Computed values

| Crystal | Symmetry | System | expt. | Theory | Remark | Result |
|---|---|---|---|---|---|---|
| ZrS$_{2}$ | R$\bar{3}$m | - | - | r²SCAN+rVV10 | - | calculated smallest direct gap 1.802 eV |
| Ga$_{4}$In$_{2}$PAs$_{5}$ | Pmm2 | -2.4% strain applied along the [001] axis | - | GGA-PBEsol | - | calculated smallest direct gap 0.232 eV |
| NaKAsH | P3m1 | - | - | r²SCAN+D3(BJ)-ATM | - | calculated smallest direct gap 1.647 eV |
| ScGaN2 | P-3m1 | on the lattice of ScAlN2 | - | evGW@r²SCAN | - | calculated smallest direct gap 2.208 eV |
| AgSO$_{4}$ | P$\bar{1}$ | (010) plane strained biaxially by -3% | - | HSE | doubtful | calculated smallest direct gap 1.396 eV |
| ZnMg$_{2}$STe$_{2}$ | Imm2 | - | - | HSE | - | calculated smallest direct gap 2.498 eV; hole mass (harmonic mean over directions) 0.424 m_e |
| TaNbAs2O10 | Amm2 | on the lattice of TaNbV2O10 | - | HSE | - | calculated smallest direct gap 4.740 eV |
| SnHfS$_{3}$Se | Pm | - | - | GW (G0W0@HSE06) | - | calculated smallest direct gap 1.983 eV |
| NbBiO$_{4}$ | Cmc2$_{1}$ | - | NbBiO4 (P-1): optical gap 3.36 eV (at an unstated temperature, by diffuse reflectance, on a polycrystal) | HSE | - | calculated smallest direct gap 3.983 eV; hole mass (harmonic mean over directions) 1.635 m_e |
| CsRbLi4Cl6 | C2/m | - | - | HSE | - | calculated smallest direct gap 6.594 eV |
| SnPb4Se4Te | R3m | - | SnPb4Se4Te (alloy, Fm-3m): band gap 0.14 eV (300 K, handbook value) | HSE | - | calculated smallest direct gap 0.588 eV |
| HgSrBaP$_{2}$ | Cmc2$_{1}$ | - | - | LDA+U | - | calculated smallest direct gap 0.314 eV |
| ZnCd$_{2}$Mg$_{2}$Se$_{5}$ | Imm2 | at the lattice parameters of Mg$_{2}$Cd$_{2}$ZnS$_{5}$ | - | M06-SX | - | calculated smallest direct gap 3.011 eV |
| wolframite-type TaScO$_{4}$ | P2/c | - | - | DD-RSH-CAM+SOC | - | calculated smallest direct gap 7.115 eV |
| LiCaBi | P63mc | - | - | HSE | - | calculated smallest direct gap 1.369 eV |
| tetragonal zircon BiVO4 | I41/amd | - | - | HSE | - | calculated smallest direct gap 3.746 eV |
| MgSrO$_{2}$ | P4/nmm | at the lattice parameters of BaMgO$_{2}$ | - | DD-r²SCANH | - | calculated smallest direct gap 5.863 eV |
| CaSnF6 | P312 | - | - | GW (G0W0@PBE) | - | calculated smallest direct gap 9.829 eV |
| hexagonal Na$_{3}$Sb | - | - | band gap 1.1 eV (hexagonal, Na3As type, n-type) | TPSSh | - | calculated smallest direct gap 1.052 eV |
| ZnAlAsSe | R3m | - | - | HSE | - | calculated smallest direct gap 2.432 eV |
| Zn$_{3}$Hg$_{2}$S$_{3}$Se$_{2}$ | R3m | - | - | HSE | - | calculated smallest direct gap 0.968 eV |
| Sb4Se4BrCl3 | P3m1 | -3.6% uniaxial strain along [1-100], other dimensions held | - | evGW@r²SCAN | - | calculated smallest direct gap 1.547 eV |
| Sn3Ge2SiN8 | R3m | - | - | LDA | - | calculated smallest direct gap 0.798 eV |
| Sc$_{3}$Na$_{2}$RbTe$_{6}$ | Cm | - | - | LDA | - | calculated smallest direct gap 0.995 eV |